{"formula": "In2GaTe2Se", "sg": "Immm", "case": "at 2 GPa", "xc": "LDA", "volume [Å³ per atom]": 24.9}
{"formula": "PdNi3Si4", "sg": "Pm", "xc": "PBE", "lattice constant a [Å]": 5.312, "lattice constant b [Å]": 3.372, "lattice constant c [Å]": 5.788, "density [g/cm³]": 6.325, "mean distance to the nearest neighbour [Å]": 2.322, "β of the conventional cell [°]": 90.27}
{"formula": "Sn2Au3Ag3", "sg": "Pm", "xc": "PET-OMat-S (machine-learned potential)", "volume [Å³ per atom]": 19.6}
{"formula": "SrAg4CdO4", "sg": "C2", "xc": "MACE-MPA-0 (machine-learned potential)", "lowest optical phonon at the zone centre (negative if imaginary) [cm⁻¹]": 39.25}
{"formula": "InGa3N4", "sg": "P-4m2", "case": "+1.2% biaxial strain in the (001) plane", "xc": "PBEsol", "calculated smallest direct gap [eV]": 0.852, "measured": "InGa3N4 (alloy, P63mc): band gap = 2.55 eV (film, 105 nm, 295 K, optical transmission)"}
{"formula": "ZnCa4O5", "sg": "R-3m", "xc": "PBEsol", "density [g/cm³]": 3.988, "mean distance to the nearest neighbour [Å]": 2.322, "lattice constant a [Å]": 3.321, "lattice constant c [Å]": 39.98, "mean distance from the Ca site to its 6 nearest neighbours [Å]": 2.363}
{"formula": "ZrO2", "sg": "P42/nmc", "xc": "LDA", "lowest optical phonon at the zone centre (negative if imaginary) [cm⁻¹]": 143.2}
{"formula": "TaCrSe4", "sg": "P-6m2", "xc": "LDA (VWN)", "remark": "doubtful: a missing or small moment may come from starting with too little spin, or none", "density of states within about 0.2 eV of the Fermi level [states/eV per atom]": 0.472}
{"formula": "ordered Cd0.5Zn0.5S", "sg": "R3m", "case": "-3% equibiaxial strain in (0001)", "xc": "HSE06@PBE", "calculated smallest direct gap [eV]": 2.183}
{"formula": "silver thiogallate", "sg": "P-4m2", "xc": "PBE0@PBE", "calculated band gap [eV]": 2.34, "measured": "AgGaS2 (I-42d): band gap = 2.7 eV (77 K, photoluminescence excitation)"}
{"formula": "ZrHfS2Se2", "sg": "Cm", "case": "+0.75% uniaxial deformation along [001]", "xc": "PET-MAD-S 1.6+D3(BJ) (machine-learned potential)", "energy relative to the unstrained cell [meV/atom]": 0.469, "uniaxial stress, positive in tension [GPa]": 0.862}
{"formula": "ordered Zr0.5Ti0.5O2", "sg": "P2/c", "case": "-1% equibiaxial strain in (010)", "xc": "r²SCAN", "volume [Å³ per atom]": 12.8}
{"formula": "FeCa2TeO6", "sg": "Fm-3m", "xc": "SevenNet-l3i5 (machine-learned potential)", "lowest optical phonon at the zone centre (negative if imaginary) [cm⁻¹]": -232.6}
{"formula": "aluminium fluoride", "sg": "Pm-3m", "case": "-3% biaxial (001) strain at constant perpendicular cell length", "xc": "revPBE", "calculated band gap [eV]": 8.26, "measured": "unstrained AlF3 (R-3c): band gap = 11.0 eV (approximate value)"}
{"formula": "MoWLa2N6", "sg": "Pmm2", "case": "+2.4% uniaxial deformation along [010], cell otherwise fixed", "xc": "PBE", "mean distance to the nearest neighbour [Å]": 2.025, "shortest distance from N to its first shell of neighbours [Å]": 1.765, "longest distance from N to its first shell of neighbours [Å]": 2.053}
{"formula": "rhombohedral BiFeO3", "sg": "R3c", "case": "at 3 GPa", "xc": "PBE", "volume [Å³ per atom]": 12.4, "measured": "BiFeO3 (R3c) at ambient pressure: volume = 12.48 Å³/atom (diffraction)"}